DFT results

Pb3SnS4 in Pmn21 by DD-r2SCANH => theoretical max. energy gap near E$_{F}$ 1.304 eV, theoretical energy separation between the highest filled and lowest empty states 1.304 eV
RhPdZnAl in P4mm, (110) surface, 4.3 Å film by BEEF-vdW => DOS within ~0.2 eV of E$_{F}$ 0.387 states/eV per atom
LaRh6Se8 in R-3, N substituting for Se (3-fold site), 1 in 16 by r²SCAN => a-axis lattice constant 9.445 Å, c-axis lattice parameter 11.45 Å, doped-site bond distance d$_{avg}$, averaged over the 3 nearest neighbours 2.012 Å, relative change in volume per atom -1.824 %
La$_{3}$AgO$_{6}$ in P2/m by HSE => median optical transition energy E$_{med}$ 8.351 eV
NiPS in Pca2$_{1}$ by GGA-PBEsol => volume 13.6 Å^3/atom [observed: NiPS (P213): volume = 14.16 Å³/atom (diffraction)]
TaW6 in R-3 by r²SCAN => theoretical band gap 0.00 eV
Bi6Cu2SiGeSe14 in P3 by r²SCAN => theoretical density 6.730 g/cm^3, mean nearest-neighbour distance 2.464 Å, a-axis lattice constant 10.91 Å, c-axis lattice parameter 6.190 Å, average distance from Si to its 4 nearest neighbors 2.287 Å, average distance from Ge to its 4 nearest neighbors 2.367 Å
D022 Pd$_{3}$In, Ge-for-In substitution, 1/8 substitution by r2SCAN+SOC (remark: doubtful: it includes the strain energy of another functional's geometry) => ΔE$_{sub}$ 0.67 eV
PtCu4Ga in P-3m1, (11-20) surface, 4.1 Å film by GGA-PBEsol (remark: doubtful: the k-mesh, or the interpolation on it, may be too coarse) => DOS within ~0.2 eV of E$_{F}$ 0.523 states/eV per atom
Pt$_{6}$AgSn in P4/mmm, Li-for-Ag substitution, 1/4 substitution by mBEEF => DOS within ~0.4 eV of E$_{F}$ 0.783 states/eV per atom
Ca$_{2}$MgAsSb (100) in Cmc2$_{1}$, film 8.8 angstroms in thickness by r²SCAN => ionization potential (IP) 3.86 eV
Pt$_{2}$Ni$_{2}$Cu$_{2}$Al$_{9}$ in P$\bar{3}$m1, Ga-for-Al substitution (next to 6 Ni), 1/27 substitution by GAM => ΔE$_{sub}$ -0.25 eV